TiV4Si3 (space group I4/mcm), -3% biaxial strain in the (001) plane | SevenNet-0 (machine-learned potential) | volume 13 Å³/atom
RhTi (space group P4/mmm, tetragonal), +2.4% biaxial strain in the (001) plane | SevenNet-0 (machine-learned potential) | volume 15 Å³/atom [experiment: unstrained RhTi (P4/mmm): volume = 14.95 Å³/atom (diffraction)]
diamond-cubic Ge (space group Fd-3m) | optB86b-vdW | volume 24 Å³/atom [experiment: volume = 22.64 Å³/atom (298 K, diffraction)]
stishovite (O2Si), -3% uniaxial strain along [100] | PET-OMat-S (machine-learned potential) | volume 8 Å³/atom [experiment: unstrained O2Si (P42/mnm): volume = 7.77 Å³/atom (diffraction)]
TaSbS5 (space group I4mm) | MACE-MPA-0 (machine-learned potential) | volume 35 Å³/atom
CuLi2O8W2 (space group P-1, triclinic), +3% uniaxial strain along [100] | PET-OMat-S (machine-learned potential) | volume 12 Å³/atom [experiment: unstrained CuLi2O8W2 (P-1): volume = 10.64 Å³/atom (diffraction)]
Cd3HgZn2Te6 (space group P3m1) | PET-MAD-S 1.6 (machine-learned potential) | volume 33 Å³/atom
wurtzite GeSi | LDA | volume 21 Å³/atom
Ba2O6TiZr (space group Pmm2, orthorhombic), +1% biaxial strain in the (010) plane | rigid-ion Morse (force field) (remark: doubtful) | volume 14 Å³/atom
Nb2O8VW (space group C2/m, monoclinic) | MACE-MPA-0 (machine-learned potential) (remark: not the ground state; doubtful: it relaxed to a cell whose proportions differ from the given one's by over 8%) | volume 12 Å³/atom
F2Hg (space group P4_2/mnm, tetragonal) | PBEsol+D3 (remark: doubtful: it relaxed to a cell whose proportions differ from the given one's by over 8%) | volume 16 Å³/atom [experiment: F2Hg (Fm-3m): volume = 14.17 Å³/atom (diffraction)]
Ru5Si3 (space group Pbam, orthorhombic), -2.4% uniaxial strain along [001] | PET-OMat-S (machine-learned potential) | volume 13 Å³/atom
CuIInP (space group I2_12_12_1, orthorhombic), -3% biaxial strain in the (100) plane | PET-OMat-S (machine-learned potential) | volume 27 Å³/atom
Ba2SrTi3O9 (space group Pmm2), -1% uniaxial strain along [010] | MACE-MPA-0 (machine-learned potential) | volume 13 Å³/atom
AgF2H (space group R-3m, rhombohedral) | revPBE+D3(BJ) | volume 15 Å³/atom
AlGaN2 (space group P3m1, trigonal), +0.5% uniaxial strain along [1-100] | PBEsol | volume 11 Å³/atom
Mn2Zr Laves phase | PBEsol | volume 14 Å³/atom
CaMnOS (space group Pmmm, orthorhombic) | PBE | volume 18 Å³/atom
Ge3Ni4Si (space group P2_1/m, monoclinic) | LDA | volume 12 Å³/atom
N5Nb2Ta2V (space group C2/m, monoclinic) | PBEsol | volume 10 Å³/atom
wurtzite HgS (space group P63mc) | PET-OMAD-S (machine-learned potential) | volume 25 Å³/atom [experiment: HgS (F-43m): volume = 25.05 Å³/atom (diffraction)]
Hf5N8Si (space group I-4, tetragonal) | PBE | volume 13 Å³/atom
Co2NiAg (space group P3m1), +1% uniaxial strain along [0001] | PBEsol | volume 12 Å³/atom
GaSe2Tl (space group I4/mcm, tetragonal) | PET-OMat-S (machine-learned potential) | volume 28 Å³/atom [experiment: volume = 26.01 Å³/atom (diffraction)]
CuMnSeTe (space group R3m, rhombohedral) | PBEsol (remark: not the ground state) | volume 19 Å³/atom
Ni3Cu (space group Pmmm) | AM05 | volume 11 Å³/atom
KO6ScZr2 (space group Amm2, orthorhombic) | r2SCAN | volume 14 Å³/atom
wurtzite InN (space group P63mc), +0.8% uniaxial strain along [0001] | GFN1-xTB (tight binding) | volume 17 Å³/atom [experiment: unstrained InN (P63mc): volume = 15.39 Å³/atom (diffraction)]
Ga5InN6 (space group R3, rhombohedral) | MACE-MPA-0+D3(BJ) (machine-learned potential) | volume 12 Å³/atom
rhombohedral BaO3Ti (space group R3m, rhombohedral), +1% biaxial strain in the (0001) plane | rigid-ion Morse (force field) (remark: doubtful) | volume 13 Å³/atom [experiment: unstrained BaO3Ti (R3m): volume = 12.84 Å³/atom (diffraction)]
AuITe (space group P2_1/c, monoclinic) | r²SCAN+D3(BJ) | volume 33 Å³/atom [experiment: volume = 32.36 Å³/atom (diffraction)]
GeSi3 (space group P3m1, trigonal), -1.2% biaxial strain in the (0001) plane | GFN1-xTB (tight binding) | volume 22 Å³/atom